First-principles data

Calculations on ScPb<sub>2</sub>SbO<sub>6</sub> (space group P4/mmm) (+1.2% (100) biaxial strain) with r2SCAN yield a cell volume per atom of 13.6 A^3/atom.

With r2SCAN, we obtain for thallium tin chloride (Tl<sub>2</sub>SnCl<sub>6</sub>) (space group Fm-3m) (-3.6% (001) biaxial strain) a cell volume per atom of 26.9 A^3/atom. Measurements on unstrained Tl2SnCl6 (Fm-3m) find a volume of 27.53 Å³/atom (diffraction).

With PET-OMat-S (machine-learned potential), we obtain for tantalum niobium nitride (TaNb<sub>6</sub>N<sub>7</sub>) (space group R-3) (under 9 GPa pressure) a cell volume per atom of 10.7 A^3/atom.

Calculations on gallium aluminum selenide (GaAlSe<sub>3</sub>) (space group R-3c) with PBEsol yield a cell volume per atom of 21.5 A^3/atom.

With PET-OMat-S (machine-learned potential), we obtain for GeSi<sub>4</sub>C<sub>5</sub> (space group P3m1) a cell volume per atom of 10.8 A^3/atom.

Calculations on B<sub>2</sub>Al<sub>3</sub>P<sub>2</sub>As<sub>3</sub> (space group Imm2) with revPBE+D3(BJ) yield a cell volume per atom of 17.5 A^3/atom.

With PBE+D3(BJ), we obtain for AgBiPI (space group R3m) a cell volume per atom of 26.0 A^3/atom.

Calculations on cristobalite-type BPO4 (space group I-4) with LDA yield a cell volume per atom of 10.1 A^3/atom. As measured, it has a volume of 10.38 Å³/atom (diffraction).

Calculations on InAuPdSn intermetallic (space group F-43m) with LDA yield a cell volume per atom of 19.0 A^3/atom.

Calculations on scandium copper indium oxide (ScCu<sub>2</sub>InO<sub>4</sub>) (space group P2/m) (-4.5% [100] uniaxial strain) with PBEsol yield a cell volume per atom of 12.9 A^3/atom.

Calculations on cubic RbZnF<sub>3</sub> (+0.5% (111) biaxial strain) with SevenNet-l3i5 (machine-learned potential) yield a cell volume per atom of 14.8 A^3/atom. In the lab, unstrained RbZnF3 (P63/mmc) shows a volume of 14.50 Å³/atom (diffraction).

Calculations on Cd<sub>2</sub>PCl (space group R3m) with PBEsol yield a cell volume per atom of 27.3 A^3/atom.